GGA-PBEsol predicts that LaCoPdSi<sub>2</sub> [I-4m2, no. 119] has a total magnetic moment per atom of 0.24 Bohr magnetons per atom.
DFT-LDA gives Mg<sub>3</sub>SeTe<sub>2</sub> [I-4m2, no. 119] a formation energy per atom of -0.96 eV per atom.
GGA-PBEsol gives Ta<sub>3</sub>PtSi<sub>4</sub> [Pm, no. 6] a density of electronic states g(E) within roughly 0.2 eV on either side of the Fermi level of 0.501 states/eV per atom.
r²SCAN predicts that CdZn<sub>4</sub>SSe<sub>4</sub> [Imm2, no. 44] (sheared by +2.4% between the [001] and [100] axes) has a calculated minimum direct band gap of 1.694 eV.
GGA-PBEsol predicts that FeZn<sub>13</sub> [C2/m, no. 12] ((001) biaxial strain, ε = +0.8%) has a V/N of 13.9 Å³ per atom. When unstrained FeZn13 (C2/m) is measured, the volume is 14.66 Å³/atom (293 K, diffraction).
PET-MAD-S 1.6+D3(BJ) (machine-learned potential) gives NbP [I4<sub>1</sub>md, no. 109] ((100) biaxial strain, ε = -1.5%) a lowest Γ-point phonon frequency excluding acoustic modes (imaginary reported as negative) of 183.3 1/cm.
B3LYP gives Li<sub>12</sub>Ga<sub>4</sub>SO<sub>11</sub> [Amm2, no. 38] a calculated minimum direct band gap of 3.548 eV.
PBE+D3(BJ) predicts that Sb<sub>2</sub>Te<sub>3</sub> [R-3m, no. 166] (at 4 gigapascals) (remark: without LO-TO splitting) has a highest optical phonon frequency at Γ of 179 1/cm. Experimentally, Sb2Te3 (rhombohedral, R-3m) at ambient pressure has a highest zone-centre phonon of 165 cm⁻¹ (Raman spectroscopy).
rev-vdW-DF2 predicts that ordered Ge<sub>0.125</sub>Si<sub>0.875</sub> [R3, no. 146] ((0001) biaxial strain, ε = -1%) (remark: doubtful) has a density of electronic states g(E) within roughly 0.2 eV on either side of the Fermi level of 0.110 states/eV per atom.
PBE+D3 predicts that InGaSe2 [R3m] (on the lattice of InGaS2) has a calculated VBM–CBM gap of 0.81 eV.
GGA-PBE gives Sc<sub>4</sub>InAlN<sub>6</sub> [C2/m, no. 12] ([001] axis strained uniaxially by +1%) a V/N of 11.3 Å³ per atom.
GFN1-xTB (tight binding) gives InGa<sub>2</sub>As<sub>3</sub> [P3m1, no. 156] (+1.6% biaxial strain in (10-10), no Poisson relaxation) an E<sub>strained</sub> − E<sub>unstrained</sub> of 5.223 meV per atom and a half-trace of the in-plane stress tensor (compression negative) of 2.064 GPa.
HSE06@PBE gives CaMgO<sub>2</sub> [Fd-3m, no. 227] a calculated VBM–CBM gap of 5.89 eV.
GGA-PBEsol predicts that CsRbPtI6 [F-43m] has a m<sub>e</sub>* of 0.31 m0.
GGA-PBE gives PbBr<sub>2</sub> [P4<sub>2</sub>/mnm, no. 136] ((001) biaxial strain, ε = -0.5%) a calculated VBM–CBM gap of 2.50 eV. As measured, unstrained PbBr2 (Pnma) has an optical gap of 3.97 eV (8 K, polarized reflectance).
PW91 predicts that Ga<sub>2</sub>AlAs<sub>3</sub> [Cm, no. 8] ([100] axis strained uniaxially by -0.5%) has a directionally averaged hole effective mass (harmonic mean) of 0.101 m0.
r²SCAN gives CoAgAl<sub>2</sub> [P4/mmm, no. 123] ([001] axis strained uniaxially by +1%) a V/N of 13.8 Å³ per atom.
DFT-LDA gives MoTiS<sub>3</sub>Te [P3m1, no. 156] (remark: doubtful) a spin polarisation in the vicinity of the Fermi level of 22.42 %.
GGA-PBEsol gives YAgTe2 [P-421m] (+2% uniaxial strain along [110], other dimensions held) (remark: doubtful) a total (electronic + ionic) dielectric constant of 19.6.
PBE+D3(BJ) gives Bi<sub>2</sub>Se<sub>3</sub> [Pnma, no. 62] ((100) biaxial strain, ε = -1%) a first-shell Bi bond distance (max.) of 3.366 Å and a strain component in the direction normal to (100) of 0.987 %.
GGA-PBEsol gives ZrC [Fm-3m] (on the lattice of TaC) a Voigt-Reuss-Hill Poisson ratio ν<sub>VRH</sub> of 0.264, a longitudinal wave velocity of the polycrystalline aggregate of 9.609 km/s, a transverse wave speed c<sub>T</sub> in a polycrystalline solid of 5.444 km/s and a θ<sub>D</sub> from elastic constants of 811.2 K. As measured, unstrained ZrC (NaCl type, Fm-3m) has a Debye temperature of 649 K (calorimetric). As measured, unstrained ZrC (face-centred cubic, Fm-3m) has a Poisson's ratio of 0.2.
PET-OMAD-S (machine-learned potential) predicts that ordered Sn<sub>0.25</sub>Ge<sub>0.625</sub>Si<sub>0.125</sub> [I-42m, no. 121] ((001) biaxial strain, ε = -2%) has a V/N of 24.6 Å³ per atom.
rev-vdW-DF2 gives WReS<sub>4</sub> [P2<sub>1</sub>/m, no. 11] a V/N of 18.3 Å³ per atom.
PET-OMat-S (machine-learned potential) gives Na<sub>2</sub>Mn<sub>3</sub>P<sub>2</sub>Cl<sub>2</sub> [C2/c, no. 15] a lowest Γ-point phonon frequency excluding acoustic modes (imaginary reported as negative) of 20.99 1/cm.